Simulation summary

formula & symmetry & system & method & remark & result & experiment \\
\hline
AlB2-type zirconium diboride & - & (10-11) slab, 8.6 Å thin film & r2SCAN meta-GGA & - & electronic density of states near the Fermi level (within about 0.2 eV) 0.225 states/eV per atom & - \\
monoclinic Ag$_{2}$Cu$_{4}$AsPS$_{8}$ & Pm, No. 6 & - & PET-OMat-S (machine-learned potential) & - & volume 19.4 Å³ per atom & - \\
Mo2SSe3 & Pmm2 & Cr substituting for Mo (site 3 of 4), 1 in 8 & r2SCAN+rVV10 & - & unit-cell parameter a 3.259 Å; unit-cell parameter b 12.91 Å; length of lattice vector c 5.645 Å; doped-site bond distance d$_{avg}$, averaged over the 6 nearest neighbours 2.411 Å; relative change in volume per atom -1.104 % & - \\
BaCuSn & C2/m & - & HSE06 hybrid DFT & doubtful: it includes the strain energy of another functional's geometry & ΔH$_{f}$ -0.44 eV per atom & - \\
Zn2Al7 & P-31m & Ni substituting for Zn, 1 in 6 & HSE06 hybrid DFT & - & substitution energy E$_{sub}$ -0.91 eV & - \\
γ′-Ni3Al & Pm-3m & Nb substituting for Ni, 1 in 24 & r2SCAN meta-GGA & - & electronic density of states near the Fermi level (within about 0.4 eV) 0.705 states/eV per atom; near-E$_{F}$ spin polarization -20.01 %; maximum local spin moment 0.355 Bohr magnetons & - \\
orthorhombic Fe$_{5}$Ga & Cmmm, No. 65 & - & MACE-MPA-0 (machine-learned potential) & - & arithmetic mean of the Voigt and Reuss shear moduli 76.20 GPa; aggregate Young's modulus Y (VRH) 199.5 GPa; Voigt-Reuss-Hill Poisson ratio ν$_{VRH}$ 0.309; isotropic aggregate V$_{P}$ 5.891 km s⁻¹; polycrystalline shear wave velocity 3.098 km s⁻¹; Debye temperature (elastic) 448.5 K & - \\
hexagonal Nb$_{6}$CuAsP & P-6, No. 174 & - & AM05 & - & ΔH$_{f}$ -0.42 eV per atom & - \\
trigonal silicon carbide & P3m1, No. 156 & S substituting for C (site 2 of 5), 1/20 substitution & r2SCAN meta-GGA & doubtful: the cell, or its vacuum, may be too small for this result & substitution energy E$_{sub}$ 2.67 eV & - \\
CuBiSF2 & Cmcm & - & r2SCAN meta-GGA & - & ΔH$_{f}$ -1.48 eV per atom & - \\
hexagonal Co$_{2}$Al$_{5}$ & P6$_{3}$/mmc, No. 194 & W substituting for Co (12-fold site), 1/8 substitution & HSE06 hybrid DFT & - & electronic density of states near the Fermi level (within about 0.4 eV) 0.257 states/eV per atom & - \\
Y3Rh2NiIn3 & P31m & Sc substituting for Y, 1 in 9 & rev-vdW-DF2 & - & electronic density of states near the Fermi level (within about 0.4 eV) 0.655 states/eV per atom & - \\
monoclinic Mg$_{3}$S$_{2}$Se & Cc, No. 9 & (010) slab, 18.3 Å thin film & DFT (PBEsol) & - & IP 6.36 eV & - \\
Sn2S3Te & P3m1 & Sb substituting for Te, 1 in 4 & r2SCAN+D3(BJ) & - & unit-cell parameter a 3.724 Å; length of lattice vector c 12.53 Å; doped-site bond distance d$_{avg}$, averaged over the 3 nearest neighbours 2.938 Å; relative change in volume per atom -0.512 % & - \\
ScNi2Sb & Fm-3m & (110) surface, 4.4 Å film & DFT-LDA & - & E$_{vac}$ − E$_{F}$ 3.80 eV & - \\
hexagonal Mg$_{6}$ZnIn$_{2}$ & P-62m, No. 189 & - & rev-vdW-DF2 & - & electronic density of states near the Fermi level (within about 0.2 eV) 0.453 states/eV per atom & - \\
tetragonal Ca$_{2}$ScPd$_{4}$Ge$_{3}$ & P-4m2, No. 115 & Sb substituting for Ge (8-fold site), with 16.7% antimony & r2SCAN meta-GGA & - & electronic density of states near the Fermi level (within about 0.4 eV) 0.514 states/eV per atom & - \\
awaruite (Ni$_{3}$Fe) & - & Ta substituting for Ni, 1/24 substitution & DFT (PBEsol) & doubtful & total magnetic moment per cell 34.95 Bohr magnetons & - \\
triclinic Mg$_{12}$CSe$_{11}$ & P1, No. 1 & two solute atoms near each other & HSE06 hybrid DFT & - & calculated ε(lowest unoccupied) − ε(highest occupied) 1.768 eV; total magnetic moment per cell 4 Bohr magnetons; maximum local spin moment 1.235 Bohr magnetons & - \\
zinc-blende GaAs & F-43m & Cl substituting for As, 1 in 27 & r2SCAN meta-GGA & - & calculated maximum bandgap in the neighbourhood of the Fermi energy 0.675 eV; calculated ε(lowest unoccupied) − ε(highest occupied) 0.000 eV & undoped GaAs (zincblende, F-43m): band gap 1.42 eV (300 K, spectroscopic ellipsometry) \\
Pb7SeTe6 & I4/mmm & neutral Pb vacancy (site 3 of 4), 28-atom cell & HSE06 hybrid DFT & - & calculated maximum bandgap in the neighbourhood of the Fermi energy 0.796 eV; calculated ε(lowest unoccupied) − ε(highest occupied) 0.796 eV & - \\
hexagonal TaSn$_{2}$ & P6$_{2}$22, No. 180 & - & HSE06 hybrid DFT & - & calculated E$_{g}$ 0.00 eV & - \\
monoclinic Ga$_{4}$SiO$_{8}$ & C2/m, No. 12 & (001) slab, 22.6 Å thin film & r2SCAN+D3(BJ) & - & E$_{vac}$ − E$_{CBM}$ 5.09 eV & - \\
tetragonal AgZn$_{2}$BO$_{4}$ & I-42m, No. 121 & (100) slab, 9.5 Å thin film & DFT-LDA & - & IP 6.67 eV & - \\